Computed values

When tetragonal KNi$_{5}$AlAs$_{2}$ (P4/mmm, no. 123) is calculated with r²SCAN, the crystal density is 6.02 g/cm³, the energy relative to competing phases is -26 meV atom⁻¹, the atomisation energy per atom is 4.19 eV/atom and the DOS at the Fermi level is 0.36 per eV per atom. We ran r2SCAN+U+rVV10 on monoclinic Bi$_{2}$MnGaO$_{6}$ (Cm, no. 8) and found that its mean atomic volume is 13 Å³ per atom. We ran r2SCAN+rVV10 on triclinic CsC$_{2}$N$_{3}$ (P1, no. 1) and found that its E$_{f}$ is -0.3 eV/atom. We ran r²SCAN on Rb2NaLuF6 (Fm-3m) and found that its r2SCAN electronic dielectric constant is 2.07. When monoclinic Lu$_{2}$Se$_{3}$ (P2$_{1}$/m, no. 11) is calculated with PBEsol, the calculated energy gap is 0.8 eV. We ran r²SCAN on trigonal EuAlTeO$_{6}$ (P312, no. 149) and found that its crystal density is 6.06 g/cm³, its energy relative to competing phases is -6 meV atom⁻¹ and its atomisation energy per atom is 5.18 eV/atom. When orthorhombic RbPaSe$_{3}$ (Pnma, no. 62) is calculated with r²SCAN, the magnetic moment is 0.0 μ_B/atom. Experiment gives CeB2C2 (P4/mbm) an ordered moment of 1.5 μB (for Ce, 4.7 K, neutron powder diffraction). We ran PBE on tetragonal CeB$_{2}$C$_{2}$ (P4/mbm, no. 127) and found that its maximum magnetic moment on an individual atom is 0.56 Bohr magnetons, its μ$_{0M}$ is 0.14 T, its absolute value of the spin polarization at E$_{F}$ is 64 % and its energy advantage of parallel spin alignment over the best alternative arrangement is 4 meV per magnetic atom. We ran PBE on TaSe2 (P63/mmc) and found that its E$_{f}$ is -0.8 eV/atom. When CsU2Te6 (Immm) is calculated with PBE, the E$_{f}$ is -0.7 eV/atom. We ran r2SCAN+U on Ni6SiO8 (Fm-3m) and found that its bulk modulus K is 195 GPa. We ran r²SCAN on monoclinic Cu$_{3}$Mn$_{2}$Cl$_{10}$ (C2/m, no. 12) and found that its mean atomic volume is 21 Å³ per atom. When orthorhombic lanthanum chromium oxide (LaCrO₃) (Pnma, no. 62) is calculated with a study of an altermagnet's splitting in HSE06 (with r2SCAN's k-mesh correction) (remark: from a coarse k-mesh), the average altermagnetic splitting ⟨ΔE⟩ from HSE06 is 0.017 eV. We ran r²SCAN on orthorhombic Mn$_{4}$CoGa (Imm2, no. 44) (remark: the magnetic order is undecided) and found that its maximum magnetic moment on an individual atom is 3.73 Bohr magnetons, its μ$_{0M}$ is 0.71 T, its absolute value of the spin polarization at E$_{F}$ is 30 % and its energy advantage of parallel spin alignment over the best alternative arrangement is -130 meV per magnetic atom. We ran r2SCAN+rVV10 on triclinic B$_{3}$O$_{3}$S (P$\bar{1}$, no. 2) and found that its E$_{f}$ is -1.9 eV/atom. When monoclinic Fe$_{9}$Ge$_{3}$O$_{16}$ (Pm, no. 6) is calculated with r2SCAN+U, the E$_{f}$ is -1.7 eV/atom.